Computed values

crystal & symmetry & case & method & result & measured \\
\hline
L12 TaCo3 & Pm-3m & +1.6% biaxial strain in the (111) plane & LAK & cell volume per atom 12.5 A^3/atom & unstrained TaCo3 (Pm-3m): volume = 12.36 Å³/atom (diffraction) \\
rhombohedral CaY2SnO6 & R3, no. 146 & - & r2SCAN+rVV10 & theoretical minimum direct band gap 4.473 eV & - \\
trigonal SrBeSbH & P3m1, no. 156 & with the lattice vectors of CaBeSbH & r²SCAN & ⟨d_NN⟩ 1.940 Å; avg. NN distance at the Sr site (3 neighbors) 2.424 Å & - \\
orthorhombic Mg2ZnO3 & Immm, no. 71 & - & RPA@r2SCAN & heat of formation -2.59 eV per atom & - \\